Computed values

At the GGA-PBE level, ordered W0.5Mo0.5N [Pmm2, #25] (-1.5% [100] uniaxial strain) shows a calculated energy gap of 0.0 eV.
According to r²SCAN, GaAl2P2As [Imm2, #44] (remark: without LO-TO splitting) has a highest Γ-point phonon frequency of 440 cm-1.
According to HSE06@PBE, GaN (+1.5% strain along [11-20], no Poisson relaxation) has a calculated min. direct gap of 3.068 eV. In experiments on unstrained GaN (hexagonal, P63mc), the band gap is 3.4 eV.
According to optB88-vdW, Ba2TiSnO6 [Amm2, #38] has an average electron effective mass of 0.41 m0.
According to GGA-PBEsol, ordered Ta0.5Nb0.5Al3 [Cmmm, #65] (under biaxial strain of -2.25% in the (010) plane) has a unit cell dimension a of 5.289 Å, a length of lattice vector b of 8.605 Å, a c of 5.289 Å, a crystal density of 6.012 g/cc, an average distance from each atom to its closest neighbor of 2.643 Å and a minimum distance from Al to its nearest neighbors of 2.642 Å.
At the PET-OMAD-S (machine-learned potential) level, rock-salt ZrN [Fm-3m] (+2.25% uniaxial strain along [001]) shows a volume per atom of 12 Å3/atom. Experimentally, unstrained ZrN (Fm-3m) has a volume of 11.99 Å³/atom (diffraction).
According to GGA-PBE, Pt3Zn3Ga2 [Pmm2, #25] has a calculated energy gap of 0.0 eV.
At the PET-MAD-S 1.6 (machine-learned potential) level, AgSn [P4/mmm, #123] shows a volume per atom of 22 Å3/atom.
According to r²SCAN, PtCu3 [Pm-3m, #221] has a near-Fermi-level density of states (DOS, window half-width ≈ 0.2 eV) of 0.413 states/eV per atom, an arithmetic mean of the Voigt and Reuss shear moduli of 59.29 GPa, a Young's modulus (Voigt–Reuss–Hill average) of 160.9 GPa, an elastic stiffness constant C11 of 234.6 GPa, an elastic stiffness constant C12 of 164.5 GPa and an elastic stiffness constant C44 of 84.34 GPa.
At the GGA-PBEsol level, CrTiSiN [R3m] (+2% biaxial strain in the (0001) plane, other dimensions held) shows a near-Fermi-level density of states (DOS, window half-width ≈ 0.2 eV) of 0.895 states/eV per atom, an average Fermi velocity of 2.187 10⁵ m/s, a spin polarization near the Fermi level of 4.98 %, a largest local spin magnetic moment μ_spin of 0.679 μB, a strain energy of 9.604 meV per atom and an average in-plane stress (tensile positive) of 7.131 GPa.
According to PET-MAD-S 1.6 (machine-learned potential), B2NSb [R3m, #160] has a volume per atom of 12 Å3/atom.
At the GGA-PBE level, In2GeSiO7 [Cm, #8] (biaxially strained by +1.5% in the (100) plane, cell otherwise fixed) shows a strain energy of 5.203 meV per atom and an average in-plane stress (tensile positive) of 4.191 GPa.
At the GGA-PBEsol level, SnSi7 [R3] (at 3 GPa) (remark: without LO-TO splitting) shows a highest Γ-point phonon frequency of 494 cm-1.
At the r²SCAN level, Pt2Ga3 [P-3m1] shows a crystal density of 12.15 g/cc, an average distance from each atom to its closest neighbor of 2.524 Å, a unit cell dimension a of 4.248 Å, a c of 5.242 Å and a mean first-shell distance ⟨R⟩ for the Ga site of 2.777 Å. Experimentally, Pt2Ga3 (P-3m1) has a = 4.22, c = 5.17 Å (D5_13).
According to DFT-LDA, tetragonal PbTiO3 (remark: doubtful) has an average electron effective mass of 0.76 m0.
At the GGA-PBE level, Mg3N2O8 [P2_1/c, #14] (+1% [001] uniaxial strain) shows a distance from Mg to its farthest first-shell neighbor of 2.169 Å and a mean ε_trans of -0.204 %.
According to PBE+D3(BJ), AlB7N8 [Imm2] has a volume per atom of 9 Å3/atom.
At the PET-MAD-S 1.6 (machine-learned potential) level, monoclinic Li2TiO3 (under biaxial strain of +1% in the (100) plane) shows a volume per atom of 9 Å3/atom. Experimentally, unstrained Li2TiO3 (C2/c) has a volume of 8.86 Å³/atom (diffraction).
According to r²SCAN, HfTi2V2N5 [R-3m, #166] (-0.8% [0001] uniaxial strain) has a near-Fermi-level density of states (DOS, window half-width ≈ 0.2 eV) of 0.490 states/eV per atom, a strain energy of 0.732 meV per atom and a uniaxial stress (+ tensile, − compressive) of -3.063 GPa.
At the r²SCAN+D4 level, CaF2 [Pnnm] (remark: without LO-TO splitting) shows a highest Γ-point phonon frequency of 439 cm-1. In experiments on CaF2 (fluorite, Fm-3m), the highest zone-centre phonon is 320 cm⁻¹ (Raman spectroscopy).
At the GGA-PBE level, NiTa2O6 [P4_2/mnm, #136] (↑↓↑↓ spin stacking of (001) planes) shows a magnetic moment of 0.0 μB/atom.
At the HSE06@PBE level, ordered Hg0.5Zn0.5S [P6_3mc, #186] shows a calculated min. direct gap of 1.407 eV.
According to r²SCAN, AlAsO4 [P3121] (on the lattice of AlPO4) has an average electron effective mass of 0.49 m0.
According to MACE-MPA-0 (machine-learned potential), InLiO [C2/m, #12] has a volume per atom of 17 Å3/atom.